BaIrZn3 (No. 107) | WC | density of states within about 0.2 eV of the Fermi energy 0.484 states/eV per atom
GaIn3S3Te (No. 6) | r2SCAN | static εr 16.1
TiV3In2C2 (P3m1) | PET-MAD-S 1.6 (machine-learned potential) | elastic constant C44 93.92 GPa | Poisson's ratio νH in the Hill approximation 0.227 | longitudinal wave velocity of the polycrystalline aggregate 6.032 km s⁻¹ | vt (polycrystal) 3.584 km s⁻¹ | θD from the mean sound velocity 493.6 K
Cd5Se2Te4Zn (No. 8) | PET-OMat-S (machine-learned potential) | E_f -0.51 eV/atom
GaMgSe2Te2Tl (No. 5) | HISS | calculated Eg (direct) 1.422 eV
Ta2WNb (F-43m) | TPSS | volume 17.3 Å3/atom
CaAuAl (P-62m), on the lattice of CaCuAl | HISS | calculated bandgap 0.00 eV
MnPbRb2S4 (No. 121) | r2SCAN+rVV10 (remark: not the ground state) | largest local magnetic moment (spin contribution) 4.423 μB
Ba4Br3I2P (No. 8) | EV93 (remark: doubtful) | effective mass of electrons 0.63 m0
Bi2BrLaO4 (No. 123) | DD-r2SCANH | calculated Eg (direct) 3.386 eV
AgCuCo2O4 (P-6m2), on the lattice of AgCuFe2O4 | PBEsol | ⟨dNN⟩ 1.915 Å | average distance from the Co site to its 6 nearest neighbors 1.891 Å
AgAuTa3 (No. 107) | PET-OMat-S (machine-learned potential) | volume 17.9 Å3/atom
O4SnZr (No. 65), P = 4 GPa | PET-OMAD-S (machine-learned potential) | wavenumber of the lowest-lying optical phonon at the Brillouin zone centre (negative if imaginary) -30.01 1/cm
foordite (tin niobate), uniaxially strained by -3.6% along [100] | r2SCAN+D3(BJ) | static εr 62.2
marcasite iron ditelluride (No. 58), P = 1.5 GPa | PET-OMAD-S (machine-learned potential) | volume 20.3 Å3/atom [experimental value: FeTe2 (Pnnm) at ambient pressure: volume 21.44 Å³/atom (diffraction)]
NbTa5 (No. 65) | r2SCAN | volume 18.0 Å3/atom